Bi1 H1 In1 Rb1 (P3m1, no. 156)
functional: LDA
cell volume per atom: 28 Å³ per atom

Co3Ni (P-6m2), +0.5% biaxial strain in the (0001) plane
functional: rSCAN
cell volume per atom: 11 Å³ per atom

Sc10Sb3P5Te2 (Amm2)
functional: r²SCAN
cell volume per atom: 22 Å³ per atom

36H-SiC (P3m1)
functional: r²SCAN+D3(BJ)
cell volume per atom: 10 Å³ per atom
lab value: volume = 10.33 Å³/atom (diffraction)